Compound, Space group, System, Method, Remark, Result, experimental value
Ti2GeO6, C2, -, WC, -, average volume per atom 17.2 Å^3/atom, -
Zn2AsF, R3m, pressurized to 2 GPa, DFT (PBE), doubtful, density of states within about 0.2 eV of the Fermi energy 0.044 states/eV per atom, -
SnSi2, Imma, keeping the GeSi2 lattice, DFT (PBE), -, calculated energy band gap 0.00 eV, -
CrSe, Fm-3m, at 3 GPa, DFT (PBEsol), -, a-axis length 5.163 angstrom; crystal density 6.322 g/cm³; average nearest-neighbor distance 2.581 angstrom; mean Cr-site bond distance (CN = 6) 2.581 angstrom, "CrSe (hexagonal, P63/mmc) at ambient pressure: density 6.1 g/cm³ (298 K)"
pyrite-type magnesium ditelluride, -, +1.5% (111) biaxial strain, DFT (PBEsol), -, a-axis length 7.044 angstrom; crystal density 5.314 g/cm³; average nearest-neighbor distance 2.830 angstrom; minimum first-shell coordination distance d_min of Mg 2.940 angstrom; longest Mg bond length in the first coordination shell 2.965 angstrom; lattice strain Δd/d0 of the (111) planes -1.108 %, unstrained MgTe2 (Pa-3): a = 7.025 Å (diffraction)
Y3Ni6Si2, Im-3m, -1.2% strain applied along the [111] axis, SevenNet-0 (machine-learned potential), -, strain energy 1.070 meV/atom; tension-positive uniaxial stress -1.854 GPa, -
Fe2NF, R-3m, -, DFT (PBE), -, total magnetic moment per atom 0.79 μB per atom, -
InBP2, P-4m2, +1.5% (001) biaxial strain, PET-OMAD-S (machine-learned potential), -, average volume per atom 17.8 Å^3/atom, -
VTaNbC3, P-3m1, ordered P-3m1 structure with 0% unlike-atom pairs, vdW-DF-cx, doubtful: it includes the strain energy of another functional's geometry, relative energy E_rel (reference: P3m1 ordering) 8.063 meV/atom, -
aluminium nitride, F-43m, -, DFT (PBE), -, calculated minimum vertical band gap 3.997 eV, "AlN (F-43m): smallest direct gap 5.93 eV (film, spectroscopic ellipsometry)"
PbBi2RuO6, R32, pressurized to 6 GPa, mBJ, doubtful, effective mass of electrons 4.34 m0, -
Nb3WSi8, Immm, -, DFT-LDA, doubtful: it includes the strain energy of another functional's geometry, heat of formation -0.52 eV/atom, -